Calculated properties

We ran PBEsol on cubic TiFe2O4 (space group Fd-3m) and found that its average volume per atom is 10.6 Å3/atom. Measurements on TiFe2O4 (Fd-3m) find a volume of 11.14 Å³/atom (diffraction).
When kochkarite (Bi4PbTe7) (+2.4% uniaxial strain along [11-20]) is calculated with PBE+D3, the computed band gap E_g is 0.26 eV. Measurements on unstrained Bi4PbTe7 (P-3m1) find a band gap of 0.2 eV.
We ran non-SCC DFTB (tight binding) on monoclinic SiO2 (space group C2/c) (-2.25% biaxial strain in the (001) plane) and found that its energy difference ΔE with respect to the unstrained lattice is 3.135 meV atom⁻¹ and its mean in-plane stress σ_∥ (positive = tensile) is -1.597 GPa.
We ran LDA on monoclinic NbMnSi2 (space group P21) (+1.6% uniaxial strain along [010]) and found that its net magnetization is 0.12 μ_B/atom.
When monoclinic RuTiO3 (space group Cc) is calculated with SevenNet-l3i5 (machine-learned potential), the minimum optical phonon frequency ω_min at the Γ point (imaginary modes negative) is 70.10 cm⁻¹.
We ran PBEsol on a 2D sheet of In2TeSe (+0.75% biaxial strain in its plane) (remark: doubtful) and found that its VBM depth below vacuum is 5.41 eV.
When monoclinic Cr2SrSiO6 (space group Cc) is calculated with PBE+U, the average volume per atom is 12.6 Å3/atom.
When tetragonal TaNbC2 (space group P4/mmm) is calculated with PBEsol, the formation energy per atom is -0.66 eV per atom.
We ran LDA on rhombohedral AlIn2LuO6 (space group R3) (remark: doubtful: it includes the strain energy of another functional's geometry) and found that its formation energy per atom is -2.80 eV per atom.
When monoclinic Sn3Cu (space group C2/m) (at 4 GPa) is calculated with PBEsol, the maximum distance from Cu to its first-shell neighbors is 2.648 Å and the volumetric strain is -5.335 %.
When monoclinic ZnTl2Br4 (space group P21) is calculated with PET-OMat-S (machine-learned potential), the formation energy per atom is -1.04 eV per atom.
When a 2D sheet of MoO3 (-1% biaxial strain in its plane) is calculated with r2SCAN, the mean nearest-neighbour (NN) spacing is 1.756 Å, the thickness t measured between outermost atomic centres is 6.359 Å, the shortest O–neighbor distance in the first coordination shell is 1.670 Å and the maximum distance from O to its first-shell neighbors is 1.925 Å.